Calculated properties

RbAgCuBr4 [P4_2/mmc] by PBEsol → atomic volume 33.9 Å³ per atom
TiW [Pm-3m] by r2SCAN → electronic density of states near the Fermi level (within about 0.2 eV) 1.606 states/eV per atom, ⟨vF⟩ 4.608 10⁵ m/s
Pt2ZrGeN4 [Cm] by PBE → electronic density of states near the Fermi level (within about 0.2 eV) 0.470 states/eV per atom
MnAl4 [Im-3m], lattice fixed to that of MnGa4 by PBEsol → electronic density of states near the Fermi level (within about 0.4 eV) 0.473 states/eV per atom, max. atomic spin moment ms 0.778 μB
Rb2PdAgF6 [I4/mmm], -1% strain applied along the [001] axis by PBEsol → unit-cell edge length a 6.127 angstrom, unit-cell parameter c 8.585 angstrom, ρ_calc 5.144 g cm⁻³, average nearest-neighbour interatomic distance 2.266 angstrom, minimum distance from Ag to its nearest neighbors 2.187 angstrom, longest Ag–neighbour distance in the first coordination sphere 2.301 angstrom
B20 cobalt monosilicide, +0.5% isotropic strain within the (001) plane by PBEsol → ρ_calc 6.750 g cm⁻³, average nearest-neighbour interatomic distance 2.309 angstrom, minimum distance from Si to its nearest neighbors 2.309 angstrom, longest Si–neighbour distance in the first coordination sphere 2.736 angstrom, strain along the (001) plane normal -0.387 % [experimental value: unstrained CoSi (B20, P213): density = 6.5 g/cm³]
Li2InFeO4 [F222] by PBE → electron band mass 6.78 m0
HfSi5C6 [R3] by PET-OMAD-S (machine-learned potential) (remark: without LO-TO splitting) → highest-frequency Γ mode without LO–TO splitting 847 cm^-1
FeCoB2 [Pmn2_1], +3% isotropic strain within the (001) plane by PBEsol → magnetic moment per atom 0.29 μ_B/atom
InGa5Te6 [Cm] by PBE+D3(BJ) (remark: doubtful) → electron band mass 0.25 m0
ordered Al0.5In0.5Sb [P-4m2], -0.75% strain applied along the [001] axis by PET-OMAD-S (machine-learned potential) → atomic volume 31.7 Å³ per atom
TiNbSi2 [Cmmm], -1.2% isotropic strain within the (001) plane by PBEsol → electronic density of states near the Fermi level (within about 0.2 eV) 0.541 states/eV per atom, E_strained − E_unstrained 2.884 meV/atom, average of the two in-plane principal stresses (tension taken as positive) -2.264 GPa
ordered AlSb0.25P0.25As0.5 [Pm] by GFN1-xTB (tight binding) → atomic volume 22.4 Å³ per atom
Sr2ZrTiO6 [I4/m] by MACE-MPA-0 (machine-learned potential) → lowest q = 0 optical phonon frequency ν_opt (minus sign if imaginary) -49.92 cm^-1
Nb5N6 [P6_3/mcm], -1.5% isotropic strain within the (11-20) plane by LDA → unit-cell edge length a 5.111 angstrom, unit-cell parameter c 10.11 angstrom, ρ_calc 7.869 g cm⁻³, average nearest-neighbour interatomic distance 2.106 angstrom, minimum distance from Nb to its nearest neighbors 2.093 angstrom, longest Nb–neighbour distance in the first coordination sphere 2.175 angstrom [experimental value: unstrained Nb5N6 (P63/mcm): a = 5.193, c = 10.38 Å (diffraction)]
Hf5SiN8 [I-4] by PBE → computed minimum direct band gap 1.844 eV